Task: estimate the LDA result for RbNa2AuO2 in Pnnm.
Answer: calculated minimum direct energy gap 2.063 eV

Task: estimate the r2SCAN result for the (001) face of Y3Te2S2 in C2/m, no. 12 (21.5 Å film).
Answer: surface formation energy 0.40 J/m²

Task: estimate the HSE06 result for CdZn3O4 in Pm, no. 6.
Answer: calculated widest gap in the density of states around E_F 1.907 eV and calculated E_LUMO − E_HOMO 1.907 eV
When CdZn3O4 (alloy, P63mc) is measured, the band gap is 2.46 eV (film, near-band-edge luminescence).

Q: What does PBEsol+D3 give for Bi substituting for Sb (site 3 of 3) in In6P2AsSb3 in Pm (1 in 6) (remark: doubtful: it includes the strain energy of another functional's geometry)?
A: The ΔE_sub is 0.37 eV.

Task: estimate the SCAN+rVV10 result for the (100) face of MgAgCu2 in I4/mmm, no. 139 (3.8 Å film) (remark: doubtful: it includes the strain energy of another functional's geometry).
Answer: surface formation energy 1.31 J/m²

Q: What does PET-OMat-S (machine-learned potential) give for Mg incorporated on the Zn sublattice (next to 4 Au, 4 Ir and 6 Zn) in Ir2AuZn3 in P4/mmm, no. 123 (1 in 12)?
A: The ΔE_sub is -0.54 eV.

Q: What does SevenNet-l3i5 (machine-learned potential) give for In incorporated on the Ga sublattice in Sc4RhPd2Ga in R-3m, no. 166 (1 in 4)?
A: The ΔE_sub is 0.60 eV.

Task: estimate the PBEsol result for Cd2Zn3S2Se3 in Imm2.
Answer: m_e* 0.10 m0